DFT results

compound  space group  case  theory  remark  maximum zone-center phonon frequency (no LO-TO splitting) [1/cm]  experiment
orthorhombic AuScSTe  Pmm2  -  PET-OMAD-S (machine-learned potential)  without LO-TO splitting  344  -
orthorhombic TiPbO3  Amm2  in the unit cell of PbZrO3  SevenNet-0 (machine-learned potential)  without LO-TO splitting  639  unstrained TiPbO3 (tetragonal, P4mm): highest zone-centre phonon = 794 cm⁻¹ (single crystal, A1(LO3) mode, Raman)
rock-salt AgCl  Fm-3m  -  PBE+D3  doubtful; without LO-TO splitting  102  highest zone-centre phonon = 105 cm⁻¹ (290 K, far-infrared reflection)
rhombohedral ordered Hg0.5Zn0.5S0.5Se0.5  R3m  -  PBEsol  without LO-TO splitting  270  -